DFT results

MACE-MPA-0 (machine-learned potential) gives monoclinic Al₆NbTa (No. 12) (remark: without LO-TO splitting) a maximum zone-center phonon frequency (no LO-TO splitting) of 371 cm^-1.

PBE gives hexagonal Al₄As₂S₃ (No. 187) a shear modulus (VRH average) of 11.87 GPa, an isotropic Young's modulus in the Voigt–Reuss–Hill (VRH) scheme of 33.69 GPa, a C11 of 128.2 GPa, a C12 of 55.74 GPa, a C13 of 43.36 GPa and a C33 of 94.62 GPa.

PBEsol gives tetragonal AlGaN₂ (No. 115) a V/N of 11 A^3/atom.

PBE+D3(BJ) gives orthorhombic Al₅P₄As (No. 44) (remark: doubtful) a CBM effective mass of 0.32 m_0.

PBE gives loellingite FeAs₂ (010) (film thickness 17.6 Å) (remark: doubtful) a specific surface energy of 1.3 J/m^2.

PBE predicts that Ti replacing Sb (6-fold site) in orthorhombic Sb₂Se₃ (No. 62) (12.5% Ti substitution) has a M_tot per cell of 1 μ_B and a maximum local spin moment of 0.621 μ_B.

revPBE gives a (10-10) film of PtSb (about 11 Å thick, with Pb for the outermost Sb) a vacuum work function of 3.5 eV.

As measured, IrSi (Pnma) has a work function of 5.08 eV (photoemission in UHV). PBE predicts that MnP-type IrSi (001) (No. 62) (film thickness 12.5 Å) has a vacuum work function of 4.8 eV.